Simulation summary

crystal, space group, case, method, remark, top optical phonon [cm-1], observed
SrCaZr2O6, "P4/mmm, no. 123", -, rigid-ion Morse (force field), without LO-TO splitting, 920, -
Ge, -, sheet, GGA-PBEsol, without LO-TO splitting, 338, -
ordered In0.75Al0.25P, "R3m, no. 160", -2% (0001) biaxial strain, GGA-PBEsol, without LO-TO splitting, 436, -
InScO3, "R3c, no. 161", -, GGA-PBEsol, without LO-TO splitting, 624, -
B2 RuAl, Pm-3m, -, revPBE, without LO-TO splitting, 305, -
ordered Si0.5Ge0.5, "P-3m1, no. 164", -2.4% (0001) biaxial strain, PET-OMat-S (machine-learned potential), without LO-TO splitting, 493, "Si0.5Ge0.5 (diamond-type random alloy, Fd-3m): highest zone-centre phonon = 490 cm⁻¹ (film, 300 K, Raman scattering)"
MgRh4O8, "R3m, no. 160", -, MACE-MPA-0 (machine-learned potential), without LO-TO splitting, 532, -
gray antimony (Sb), -, +2% strain applied along the [11-20] axis, GGA-PBEsol, without LO-TO splitting, 137, "unstrained Sb (rhombohedral beta-antimony, R-3m): highest zone-centre phonon = 150.1 cm⁻¹ (Raman microscopy)"
ordered Cd0.5Zn0.5Te, "P-4m2, no. 115", "-1.5% strain along [100], no Poisson relaxation", MACE-MPA-0 (machine-learned potential), without LO-TO splitting, 160, -
Al4P3As, I-42m, "+1% biaxial strain in the (001) plane, other dimensions held", GGA-PBEsol, without LO-TO splitting, 417, -
trigonal BaSi2, -, -, WC, without LO-TO splitting, 406, "BaSi2 (orthorhombic, Pnma): highest zone-centre phonon = 486 cm⁻¹ (film, Raman microscopy)"
1T-HfSe2, -, -1.5% (0001) biaxial strain, DFT-LDA, without LO-TO splitting, 226, -
RbNaPb2Br6, P4/mmm, -, DFT-LDA, without LO-TO splitting, 173, -
K2S3, "Pnma, no. 62", -, PET-OMAD-S (machine-learned potential), without LO-TO splitting, 430, -
CdTe, -, [110]–[001] shear strain: +3%, GGA-PBEsol, without LO-TO splitting, 142, unstrained CdTe (F-43m): highest zone-centre phonon = 141 cm⁻¹ (Raman scattering)
LiNiSn2, "P-3m1, no. 164", -, MACE-MPA-0 (machine-learned potential), without LO-TO splitting, 334, -
cubic perovskite RbMgF3, Pm-3m, -, GGA-PBE, without LO-TO splitting, 366, -
InGaSSe, P3m1, +3.6% biaxial strain in the (0001) plane, DFT-LDA, without LO-TO splitting, 289, -
CaCdO2, "P4/mmm, no. 123", "+3.6% biaxial strain in (001), no Poisson relaxation", GGA-PBE, without LO-TO splitting, 366, -
wurtzite GaAs, P63mc, -2% biaxial strain in the (10-10) plane, GGA-PBE, without LO-TO splitting, 268, "GaAs (P63mc): highest zone-centre phonon = 267 cm⁻¹ (nanostructure, Raman scattering at room temperature)"
BaSrTiSnO6, "F-43m, no. 216", -, rigid-ion Morse (force field), without LO-TO splitting, 833, -
hexagonal WSi2, -, -1% (11-20) biaxial strain, r2SCAN meta-GGA, without LO-TO splitting, 436, "WSi2 (I4/mmm): highest zone-centre phonon = 450 cm⁻¹ (film, Raman scattering)"
InGaAsSb, "Pmm2, no. 25", +0.75% (001) biaxial strain, GGA-PBEsol, without LO-TO splitting, 224, -
Al2CS, "R3m, no. 160", -1% strain applied along the [1-100] axis, GGA-PBEsol, without LO-TO splitting, 732, -